Calculated properties

compound, symmetry, case, functional, remark, result, experiment
NbWMo2S8, No. 25, -, rev-vdW-DF2, without LO-TO splitting, ω_max(Γ) 438 cm^-1, -
ZrMoN2, No. 164, "ε_biax = +1.5% in the (0001) plane, all other strains zero", PBE, -, elastic strain energy 9.017 meV per atom; direction-averaged in-plane stress σip (positive for tension) 8.310 GPa, -
HfSSe, P3m1, -, PBE0, -, theoretical band gap 2.0 eV, -
H2CdO2, No. 8, +2% uniaxial deformation along [100], PET-OMAD-S (machine-learned potential), -, mean atomic volume 10 Å³ per atom, unstrained H2CdO2 (Cm): volume = 9.85 Å³/atom (diffraction)